Computed values

crystal	space group	system	measured	method	remark	result
chromium niobate	Cmcm	-	-	SevenNet-0 (machine-learned potential)	without LO-TO splitting	highest Γ-point phonon frequency 911 1/cm
Ag2H6SeSO10	P1	-	-	MACE-MPA-0 (machine-learned potential)	-	formation energy -1.04 eV atom⁻¹
ordered Hf0.5Zr0.5N	C2/m	-	-	DFT-r2SCAN	-	mean atomic volume 11.8 Å3/atom
TaAlLiP3	Ama2	-	-	PET-MAD-S 1.6 (machine-learned potential)	-	bulk modulus B0 59 GPa
ordered SrZr0.5Ti0.5O3	I4/m	-	-	DFT-PBEsol	-	formation energy -3.34 eV atom⁻¹
ordered Hg0.5Zn0.5Se0.5Te0.5	Pmm2	-	-	DFT-PBE	-	frequency of the lowest Γ-point optical mode (negative values denote imaginary frequencies) 31.58 1/cm
V2TiWO8	P2/m	pressurized to 4 GPa	-	DFT-PBE	-	length of lattice vector a 4.662 Å; b-axis length 2.889 Å; c lattice constant 9.322 Å; mass per unit volume 6.105 g/cm^3; nearest-neighbor distance averaged over all atoms 1.930 Å; shortest V–X distance (X in the first shell) 1.898 Å
epsilon-Hf3N2	-	-	-	DFT (LDA)	-	density of electronic states g(E) within roughly 0.2 eV on either side of the Fermi level 0.338 states/eV per atom
HMnO2	Pnma	started as Pmc21	-	DFT-r2SCAN	not the ground state	magnetization M 1.00 μB/atom
BaBrI	P3m1	-	-	DFT (LDA)	-	bulk modulus B0 17 GPa
B4P2AsSb	Pmm2	-	-	PBEsol0	-	calculated band gap 2.06 eV
ordered In0.5Ga0.5Te	-	ultrathin sheet	-	PBE0@PBE	-	calculated Eg^dir 2.747 eV
211 MAX phase vanadium aluminum carbide	-	under uniaxial strain of +2% in the [0001] direction	-	DFT (LDA)	-	density of electronic states g(E) within roughly 0.2 eV on either side of the Fermi level 0.551 states/eV per atom; E_strain 4.206 meV/atom; uniaxial stress (+ tensile, − compressive) 5.760 GPa
SnPtS4	P-3m1	-	-	r²SCAN+rVV10	-	electron effective mass m* 0.45 mₑ
CaMnAsBi	I4/mmm	+3% biaxial strain in the (001) plane	-	DFT-PBEsol	-	largest atomic spin magnetic moment 3.522 Bohr magnetons
Na2SbNbO6	P4/mmm	-	-	MACE-MPA-0 (machine-learned potential)	-	bulk modulus B0 165 GPa
rock-salt boron nitride	-	-	-	rev-vdW-DF2	-	energy relative to the P63/mmc phase 1729 meV/atom
AuCu3-type Tl3Y	-	-	volume 25.71 Å³/atom (diffraction)	WC	-	mean atomic volume 25.7 Å3/atom
Sc2GaAlO6	R3	-	-	DFT-HSE06	-	calculated band gap 6.21 eV
ZnSnO2	P4mm	-	-	PBE+D3	doubtful	electron effective mass m* 0.32 mₑ
Ge2CTe6	C222	-	-	DFT-PBEsol	-	mean atomic volume 38.2 Å3/atom
MoRu2Co	P4/mmm	-	-	DFT-PBE	-	θD^el 524.5 K
FeBiO2F2	C2/c	-	-	PBE+U	-	largest atomic spin magnetic moment 4.350 Bohr magnetons
VSe2	-	sheet	-	PET-OMAD-S (machine-learned potential)	-	frequency of the lowest Γ-point optical mode (negative values denote imaginary frequencies) 139.9 1/cm
Rh2PtRu3	P3m1	-1% (0001) biaxial strain	-	DFT-PBE	-	calculated band gap 0.00 eV
TiO2	P3221	-	TiO2 (P42/mnm): volume 10.40 Å³/atom (diffraction)	GFN1-xTB (tight binding)	-	mean atomic volume 17.0 Å3/atom
Al2Ca	I4/mmm	same cell size and shape as CaCd2	-	DFT-PBEsol	without LO-TO splitting	highest Γ-point phonon frequency 217 1/cm
GaIn2YO6	R3	same cell size and shape as ScIn2GaO6	-	DFT-PBE	-	calculated Eg^dir 2.562 eV
ordered Sc0.5In0.5N	P4/mmm	-	-	DFT-PBE	-	electron effective mass m* 0.09 mₑ
rubidium-intercalated graphite (RbC8)	-	pressurized to 8 GPa	-	DFT (LDA)	doubtful	density of electronic states g(E) within roughly 0.4 eV on either side of the Fermi level 0.171 states/eV per atom
SnHfZnMgO6	R3	-	-	DFT (LDA)	-	calculated band gap 3.13 eV
Na5AgMn3O6	C2/c	-	-	PBE+U	-	formation energy -1.55 eV atom⁻¹